Simulation summary

* tetragonal Hf₃ZrO₈ [I4̄2m, #121], neutral V_{O} (4-fold site), 24-site supercell: DFT (r2SCAN) computed widest gap near the Fermi level 2.795 eV, computed gap between filled and empty levels 1.498 eV
* tetragonal SnSiO₄ [P4̄2₁m, #113], Ge_{Sn}, substituted fraction x = 1/4: WC computed widest gap near the Fermi level 1.958 eV, computed gap between filled and empty levels 1.958 eV
* rhombohedral LuAl₃O₆ [R3, #146], Hg_{Lu}, substituted fraction x = 1/4: mBJ computed widest gap near the Fermi level 4.699 eV, computed gap between filled and empty levels 0.000 eV
* orthorhombic Na₂CdCl₄ [Pbam, #55], neutral Clᵢ, 28-site supercell: DFT-PBEsol computed widest gap near the Fermi level 2.893 eV, computed gap between filled and empty levels 0.069 eV
* trigonal MgZn₃O₄ [P3m1, #156], In_{Zn} (site 1 of 3), x_In = 16.7%: HSE03 computed widest gap near the Fermi level 0.422 eV, computed gap between filled and empty levels 0.000 eV [expt.: MgZn3O4 (alloy, P63mc): band gap = 3.83 eV (film, optical absorption)]
* tetragonal LuSi₂NbO₈ [I4̄m2, #119]: DFT (r2SCAN) computed widest gap near the Fermi level 3.091 eV, computed gap between filled and empty levels 3.091 eV
* MgCdAl4O8 [F-43m], neutral O vacancy (next to 3 Al and 1 Mg), 28-atom cell: mBJ computed widest gap near the Fermi level 3.665 eV, computed gap between filled and empty levels 3.665 eV
* GeSiO4 [Cmmm], neutral O vacancy (next to 1 Ge and 2 Si), under +1.6% of biaxial strain in the (001) plane ({001} on the underlying tetragonal axes), 24-atom cell: DFT-PBEsol computed widest gap near the Fermi level 2.868 eV, computed gap between filled and empty levels 2.868 eV
* rhombohedral CsGeI₃ [R3m, #160]: DFT-PBEsol computed widest gap near the Fermi level 0.697 eV, computed gap between filled and empty levels 0.697 eV [expt.: band gap = 1.51 eV (20 K, band-edge photoluminescence peak)]
* monoclinic Sc₅AlN₆ [P2/m, #10], neutral V_{Sc} (site 2 of 3), 24-site supercell: DFT-PBE (remark: doubtful: the moment doesn't fit the electron count, so bands are partly filled on this k-mesh) computed widest gap near the Fermi level 0.560 eV, computed gap between filled and empty levels 0.000 eV
* rhombohedral Hf₃Ge₃N₈ [R3, #146], neutral Nᵢ, 28-site supercell: HSE06@PBE (remark: doubtful) computed widest gap near the Fermi level 1.259 eV
* trigonal ZnSiN₂ [P3m1, #156], neutral Zn_{Si}, 36-site supercell: DFT-PBE computed widest gap near the Fermi level 1.011 eV, computed gap between filled and empty levels 0.000 eV
* InTe, two-dimensional crystal: r²SCAN+D3(BJ) computed widest gap near the Fermi level 1.990 eV, computed gap between filled and empty levels 1.990 eV
* cubic In₄SbAs₃ [P4̄3m, #215], neutral V_{As}, 32-site supercell: B3LYP (remark: doubtful: the step to a band edge, which was taken from another method's bands, may not hold here) computed widest gap near the Fermi level 0.271 eV, computed gap between filled and empty levels 0.187 eV
* B1 MgO, neutral Hᵢ, 32-site supercell: hybrid DFT (HSE06) (remark: doubtful) computed widest gap near the Fermi level 2.797 eV [expt.: undoped MgO (Fm-3m): band gap = 7.8 eV (direct)]
* triclinic MnZnO₂ [P1, #1], neutral V_{Zn} (site 2 of 2), 32-site supercell: hybrid DFT (HSE06) computed widest gap near the Fermi level 0.937 eV, computed gap between filled and empty levels 0.496 eV, net spin moment of the cell 2 μB, largest spin moment on one atom 4.001 μB
* CuAu-ordered AlGaN₂ [P4̄m2, #115], Si_{N}, substituted fraction x = 1/16: DFT-PBE computed widest gap near the Fermi level 0.756 eV, computed gap between filled and empty levels 0.000 eV
* triclinic Sb₄Te₅Se [P1, #1]: r²SCAN0 computed widest gap near the Fermi level 0.870 eV, computed gap between filled and empty levels 0.870 eV
* monoclinic Ga₂NbSbO₈ [Cm, #8]: r²SCAN+rVV10 computed widest gap near the Fermi level 3.308 eV, computed gap between filled and empty levels 3.308 eV
* monoclinic BaTe₂O₆ [P2₁/m, #11], K_{Ba}, substituted fraction x = 1/4: DFT (r2SCAN) computed widest gap near the Fermi level 1.659 eV, computed gap between filled and empty levels 0.575 eV
* monoclinic Sr₃P₄ [Cc, #9], Ge_{P} (8-fold site), substituted fraction x = 1/16: DFT-PBE (remark: doubtful: the moment doesn't fit the electron count, so bands are partly filled on this k-mesh) computed widest gap near the Fermi level 0.462 eV, computed gap between filled and empty levels 0.000 eV
* MoSSe [Pnma], neutral S vacancy, 24-atom cell: HSE06@PBE computed widest gap near the Fermi level 0.703 eV, computed gap between filled and empty levels 0.703 eV [expt.: MoSSe (Janus 1H monolayer, P3m1): optical gap = 1.75 eV (monolayer, 77 K, photoluminescence)]
* CdCl2 [R-3m]: HSE06@PBE computed widest gap near the Fermi level 4.713 eV, computed gap between filled and empty levels 4.713 eV [expt.: band gap = 6.4 eV (single crystal, near-normal-incidence reflectance)]
* BiSbSeTe₂, two-dimensional crystal: HSEsol computed widest gap near the Fermi level 1.010 eV, computed gap between filled and empty levels 1.010 eV
* Al6AsP2Sb3 [Cm], Te substituting for As, 1 in 4: revPBE+D3(BJ) computed widest gap near the Fermi level 0.397 eV, computed gap between filled and empty levels 0.000 eV
* tetragonal GeSi₂N₄ [I4₁/amd, #141], S_{N}, substituted fraction x = 1/16: DFT-PBE computed widest gap near the Fermi level 1.196 eV, computed gap between filled and empty levels 0.000 eV
* monoclinic Mg₇ZnO₈ [P2/m, #10]: PBE+D3(BJ) computed widest gap near the Fermi level 3.945 eV, computed gap between filled and empty levels 3.945 eV
* CaMg4O5 [R-3m]: DFT (LDA) computed widest gap near the Fermi level 4.178 eV, computed gap between filled and empty levels 4.178 eV
* monoclinic In₈TeSeS₆ [Cm, #8], neutral Se_{S} (site 4 of 4), 32-site supercell: DFT (r2SCAN) computed widest gap near the Fermi level 1.487 eV, computed gap between filled and empty levels 1.487 eV
* trigonal ScGe₂SbTe₅ [P3m1, #156], Se_{Te} (next to 3 Sb), substituted fraction x = 1/20: DFT (r2SCAN) computed widest gap near the Fermi level 0.371 eV, computed gap between filled and empty levels 0.371 eV
* MoSTe, neutral Mo vacancy in a sheet, under +1% of biaxial strain in its plane, 36-atom cell: hybrid DFT (HSE06) (remark: doubtful) computed widest gap near the Fermi level 0.469 eV
* rutile SnO₂, neutral V_{O}, 24-site supercell: hybrid DFT (HSE06) computed widest gap near the Fermi level 1.943 eV, computed gap between filled and empty levels 1.943 eV [expt.: undoped SnO2 (P42/mnm): band gap = 3.5 eV (approximate)]